[DFT (r2SCAN)] orthorhombic GeS (Pnma), (001) surface: surface energy σ = 0.20 J m⁻²
[DFT (r2SCAN)] FeSc2C2 (I4/mmm): volumetric mass density = 4.22 g/cm³, formation energy with respect to competing phases = 122 meV per atom, cohesive energy = 5.95 eV/atom, N(EF) = 0.43 per eV per atom
[DFT (r2SCAN)] Ag2BeGeS4 (I-4): energy of the next band above the CBM at the same k-point, relative to the CBM = 0.97 eV, smallest separation ΔE_min to the next band for near-edge hole states = 0.25 eV, hole effective mass in the lightest direction = 1.30 m_0, effective hole mass mh* along the direction of largest mass = 1.86 m_0, depth of the highest opposite-spin valence state below the valence band maximum = 0.00 eV, splitting between the top two valence bands at the VBM = 0.30 eV
[DFT (r2SCAN)] Pd5Na2P3 (C2/c): cell volume per atom = 17.0 A^3/atom
[DFT (r2SCAN)] WS2 (P63/mmc): r2SCAN electron-phonon coupling constant λ at a doping of 0.1 holes per atom = 0.42, r2SCAN logarithmically averaged phonon energy ħω_log at a doping of 0.1 holes per atom = 19.5 meV, Tc (anisotropic, r2SCAN, 0.1 holes/atom) = 1.3 K, superconducting Tc at 0.1 holes/atom (r2SCAN) = 1.1 K [experiment: WS2 (2M): superconducting temperature = 8.8 K]
[Boltzmann equation in r2SCAN+U] Ni9O14 (C2/m), temperature: 300 (remark: without scattering by spins): κl,avg (300 K, phonon BTE, r2SCAN+U) = 24.48 W/m·K, smallest eigenvalue of the κ_lat tensor (r2SCAN+U, T = 300 K) = 5.58 W/m·K, r2SCAN+U anisotropy ratio (max/min) of the lattice thermal conductivity at 300 K = 8.5
[HSE06+D3] PtSnS4 (P2/m): cell volume per atom = 19.6 A^3/atom
[r2SCAN+U] Cu3O4 (P4/m): compression modulus = 47 GPa
[DFT (r2SCAN)] ZrN (P63/mmc): compression modulus = 254 GPa [experiment: ZrN (Fm-3m): bulk modulus = 248 GPa]
[r2SCAN+rVV10] Cd2GeTe2Se (R3m): cell volume per atom = 30.0 A^3/atom
[r2SCAN+U] V4BaO9 (P4/n): volumetric mass density = 3.91 g/cm³, formation energy with respect to competing phases = 32 meV per atom
[r2SCAN+rVV10] TlCs2P7 (Cm): cell volume per atom = 29.5 A^3/atom
[r2SCAN+rVV10] ordered NaSn0.5Ge0.5I1.5Br1.5 (R3): compression modulus = 9 GPa
[DFT (r2SCAN)] SrCaZnP2 (Cmc21): volumetric mass density = 3.46 g/cm³, formation energy with respect to competing phases = 61 meV per atom, cohesive energy = 3.53 eV/atom
[Meep, on r2SCAN+U] HfTi5O6 (P-6): wire grid polariser extinction ratio (ER) at 365 nm = 23.0 dB, transmittance of the wire-grid polarizer at 365 nm = 65 %
[r2SCAN+D4] IrAsS (R3m): cell volume per atom = 18.3 A^3/atom
[DFT (r2SCAN)] Al6PtPd2 (Immm): cell volume per atom = 17.1 A^3/atom
[DFT (r2SCAN)] TiPd2O6 (C2/m), temperature: 300: directionally averaged lattice thermal conductivity κl at 300 K for a monoisotopic composition (Peierls–Boltzmann equation, r2SCAN) = 4.22 W/m·K, 4-phonon to total scattering rate ratio for heat-carrying modes (phonon BTE, r2SCAN, 300 K) = 26.4 %, phonon mean free path at 50% cumulative lattice thermal conductivity at 300 K (BTE, r2SCAN) = 7.7 nm
[DFT (r2SCAN)] V2CAs MAX phase, spin-orbit: if heavy: line resistivity at 8 nm linewidth and 300 K (square cross-section, r2SCAN with any spin-orbit coupling correction) = 32.5 μΩ-cm
[DFT (r2SCAN)] YMg9 (Cmmm): heat of formation = -0.03 eV/atom
[r2SCAN+rVV10] TlCu2VTe4 (Cc): compression modulus = 24 GPa
[DFT (r2SCAN)] CaLa3Rh8 (R3m): energy width of the hyperbolic regime = 0.00 eV, C* = 8, lightness L* = 81, colour coordinate a* = 4, b* = 7, minimum plasma energy over polarizations = 3.56 eV
[r2SCAN+rVV10] InBa2SbSe5 (Cmc21): calculated band-gap energy = 1.12 eV [experiment: optical gap = 1.92 eV (at an unstated temperature)]
[r2SCAN+D4] ScSb3Te6 (R-3m): calculated band-gap energy = 0.73 eV